compound & space group & system & functional & result & observed \\
\hline
Al2BeTe4 & I-4 & - & r²SCAN+rVV10 & lowest zone-center optical phonon frequency 75 cm⁻¹; wavenumber of the highest vibrational mode at the Brillouin zone center with TO–LO splitting 465 cm⁻¹ & - \\
AuCu3-type Sn3Yb & - & - & GGA-PBEsol & thermodynamic critical magnetic field at 0 K 0 mT & - \\
Rh3Mg4P & Im-3m & - & r²SCAN & calculated density 6.05 g/cm3; ΔE vs. competing phases 206 meV per atom; energy of cohesion 3.73 eV per atom; total DOS at the Fermi energy 0.64 per eV per atom & - \\
TiNF & Imma & - & HSE & magnetization M 0.0 Bohr magnetons per atom & - \\
AlSb & - & start: r²SCAN & derived from G0W0 from r²SCAN & theoretical absolute difference between the G0W0 band gap and 0.95 eV 1.04 eV & - \\
ScMg6In3B8 & P3m1 & - & a learned potential, on a structure that the potential relaxed and DFT didn't & volume after relaxation with a machine-learning interatomic potential instead of DFT 13.61 Å3/atom; MLFF formation energy E_form of the MLFF-optimised structure without DFT re-optimisation -0.247 eV per atom; energy relative to competing phases from a machine-learning potential, on a geometry optimized with the potential but not with DFT 23 meV per atom & - \\
Mg2Li2S3 & Imm2 & - & r²SCAN & volume 20 Å3/atom & - \\
Sn2CaF6 & Cmc21 & - & r²SCAN+rVV10 & volume 16 Å3/atom & Sn2CaF6 (P-1): volume = 16.73 Å³/atom (diffraction) \\
Hf2GaAsTe2 & P-4m2 & - & phonons alone in r²SCAN, at 300 K & electron mean free path λ (300 K) 22.1 nm & - \\
Na2TlBi & Fm-3m & - & HSE & theoretical energy gap 0.3 eV & - \\
Li9MgB9 & Cm & - & r²SCAN & total DOS at the Fermi energy 0.15 per eV per atom & - \\
In2PbO4 & Fd-3m & - & r²SCAN & theoretical energy gap 2.5 eV & - \\
LiV2ReO9 & P4/n & - & r²SCAN & magnetization M 0.0 Bohr magnetons per atom & - \\
Sr4N2HBr & R-3m & - & HSE & formation energy from the elements -1.0 eV per atom & - \\
Pb4SBr6 & Cm & - & r²SCAN+rVV10 & calculated density 6.63 g/cm3; ΔE vs. competing phases 23 meV per atom; energy of cohesion 3.18 eV per atom & - \\
Ti2BiNaO6 & R3 & - & an optimally tuned hybrid (PBE-based, with a spin-orbit correction) & theoretical difference between the minimum direct gap and the fundamental gap with the optimally tuned hybrid functional 0.08 eV & - \\
In3SbTe2 & P-3m1 & - & r²SCAN+rVV10 & calculated density 6.91 g/cm3; ΔE vs. competing phases 51 meV per atom; energy of cohesion 2.91 eV per atom; total DOS at the Fermi energy 0.28 per eV per atom & - \\
MgScLiSb2 & P3m1 & - & HSE & theoretical direct gap E_g^dir 1.21 eV & - \\
Cs2NO2Cl & Pmm2 & - & HSE06+D3 & formation energy from the elements -1.4 eV per atom & - \\
NaAl(SO4)2 & P-3 & - & r²SCAN & formation energy from the elements -2.0 eV per atom & - \\
UMoB4 & P6/mmm & - & r²SCAN & formation energy from the elements -0.6 eV per atom & - \\
TaCsS3 & Cmc21 & - & the Wannier-Mott model (on r²SCAN's masses and permittivity) & exciton radius in the hydrogenic Wannier-Mott model 4.8 Å; exciton binding energy E_b (Wannier–Mott model) 0.282 eV & - \\
K2CsP11 & R32 & - & r²SCAN+rVV10 & volume 30 Å3/atom & - \\
InRh2Pa & Fm-3m & - & the learned potential PET-MAD, at its own relaxed structure and not DFT's & volume after relaxation with a machine learning potential 18.74 Å3/atom; formation energy from a machine learning potential at its own optimized geometries -0.780 eV per atom; MLIP energy above competing phases (MLIP-relaxed structures) 117 meV per atom & - \\